Simulation summary

AcSCl (space group F-43m), -0.5% biaxial strain in the (111) plane by DFT (PBEsol) → lowest q = 0 optical phonon frequency ν_opt (minus sign if imaginary) 158.4 cm^-1, mean clamped-ion dielectric constant 4.872, static refractive index n(0) averaged over directions 2.207, optical birefringence (extraordinary minus ordinary) 0.001
Os (space group P6₃/mmc, no. 194) by DFT (PBEsol) → V/N 13.9 A^3/atom; vs lab value: volume 13.98 Å³/atom (diffraction)
HgCd₄Se₄Te (space group Imm2, no. 44), constrained to the HgZn₄Se₄Te lattice by DFT (PBEsol) (remark: without LO-TO splitting) → ω_max(Γ) 250 cm^-1
Ti₂Pd₂GeSi (space group R3m, no. 160), +2.4% isotropic strain within the (0001) plane by PET-OMat-S (machine-learned potential) → V/N 17.8 A^3/atom
CuGaO2 (space group I-42d) by PET-OMAD-S (machine-learned potential) → lowest q = 0 optical phonon frequency ν_opt (minus sign if imaginary) -42.90 cm^-1
AlB2-type TaB2 (space group P6/mmm) by HSE06 hybrid DFT → density of states N(E) averaged over approximately EF ± 0.4 eV 0.292 states/eV per atom
Sr₂CaMgZn₂N₄ (space group Amm2, no. 38) by HSE06 hybrid DFT → crystal density 4.178 g/cc, mean nearest-neighbor separation 2.039 Å, lattice parameter a 5.193 Å, lattice constant b 5.206 Å, unit cell dimension c 12.54 Å, average distance from Ca to its 5 nearest neighbors 2.575 Å
InGaAl2AsPSb2 (space group P1) by SCAN+rVV10 → V/N 26.2 A^3/atom
NbInGa (space group Cmcm, no. 63) by PET-OMAD-S (machine-learned potential) → B0 120 GPa
AlB2-type TiB₂ by AM05 → formation energy -1.13 eV atom⁻¹; vs lab value: formation enthalpy -324.1 kJ/mol (hexagonal)
Ta3FeRh2 (space group P4/mmm) by PBEsol+DMFT → largest lasting magnetic moment of any d shell in the paramagnetic regime 0.551 μB, instantaneous d-shell moment (maximum over sites) 1.796 μB, m*/m_band 1.276
ordered InAs₀.₈Sb₀.₂ (space group I-4, no. 82) by PET-OMat-S (machine-learned potential) → Voigt–Reuss–Hill shear modulus 23.64 GPa, Young's modulus E in the Hill approximation 60.47 GPa, C11 71.99 GPa, C12 29.67 GPa, C13 35.39 GPa, C33 65.86 GPa
CaInGeH (space group P3m1, no. 156) by DFT-LDA (remark: without LO-TO splitting) → ω_max(Γ) 1239 cm^-1
Sr₂Rh₃Al (space group R-3m, no. 166), constrained to the Ca₂Rh₃Al lattice by HSE06 hybrid DFT → calculated energy band gap 0.00 eV
pyrite-type SiN₂, under uniaxial strain of +2% in the [111] direction by GFN1-xTB (tight binding) → strain-induced change in total energy 5.880 meV/atom, uniaxial tensile stress (negative in compression) 12.14 GPa
Zr2TaNbO8F2 (space group P2) by HSE06 hybrid DFT (remark: without LO-TO splitting) → ω_max(Γ) 917 cm^-1
ordered Cd₀.₆Zn₀.₄Te (space group R3m, no. 160) by PET-MAD-S 1.6+D3(BJ) (machine-learned potential) → C44 13.82 GPa, Poisson's ratio (Hill) 0.331, polycrystalline P-wave velocity 3.354 km s⁻¹, isotropic aggregate VS 1.687 km s⁻¹, θD from the mean sound velocity 177.7 K
Ba₂ZnO₃ (space group Immm, no. 71) by evGW0@r2SCAN → calculated direct gap Eg,dir 3.649 eV
NaBrCl₂ (space group R-3m, no. 166) by DFT (PBEsol) → calculated energy band gap 1.99 eV
NaLiTeO4 (space group I-4) by GW (G0W0 from HSE06) → calculated energy band gap 6.88 eV
Al₆PAs₄Sb (space group P3m1, no. 156) by GFN1-xTB (tight binding) (remark: without LO-TO splitting) → ω_max(Γ) 411 cm^-1
Hf2GaPb3 (space group P-4m2), at 3 GPa by SevenNet-0 (machine-learned potential) → lowest q = 0 optical phonon frequency ν_opt (minus sign if imaginary) 30.60 cm^-1
BaCaBi₂O₄I₂ (space group Amm2, no. 38), +1% isotropic strain within the (001) plane by r2SCAN meta-GGA → longest center-to-vertex distance in the Bi coordination polyhedron 2.250 Å, out-of-plane strain normal to (001) -0.990 %
RbKAgSb (space group Ama2) by HSE12 (remark: doubtful: it includes the strain energy of another functional's geometry) → mixing enthalpy with respect to Cmcm Rb₂AgSb and Cmcm K₂AgSb 4.475 meV/atom
Li₆PO₅Br (space group F-43m, no. 216) by DSH → calculated energy band gap 9.15 eV
SrCuSeF (space group P4/nmm, no. 129), under uniaxial strain of -1% in the [110] direction by DFT (PBEsol) (remark: without LO-TO splitting) → ω_max(Γ) 308 cm^-1
wurtzite GaP (space group P63mc) by PBEsol+D3(BJ) → calculated energy band gap 1.36 eV; vs lab value: GaP (P63mc): band gap 2.19 eV (nanostructure, film, 10 K, photoluminescence excitation)
YIn₄GaN₆ (space group C2/m, no. 12) by PET-OMAD-S (machine-learned potential) → V/N 12.4 A^3/atom
IrPdNi₂Si₂ (space group P4mm, no. 99) by DFT (PBEsol) → lowest q = 0 optical phonon frequency ν_opt (minus sign if imaginary) 115.7 cm^-1
Zr₃Ti₃Si₂P (space group P-62m, no. 189) by DFT (PBEsol) → density of states N(E) averaged over approximately EF ± 0.2 eV 0.373 states/eV per atom, Voigt–Reuss–Hill shear modulus 97.73 GPa, Young's modulus E in the Hill approximation 242.1 GPa, C11 285.2 GPa, C12 82.16 GPa, C13 107.4 GPa
MgCd2ZnSe4 (space group R3m) by DFT (PBEsol) (remark: doubtful) → low-frequency dielectric constant 10.0
Sc₂HfZrTi₄Sb₄ (space group Amm2, no. 38) by DFT (PBEsol) → formation energy -0.70 eV atom⁻¹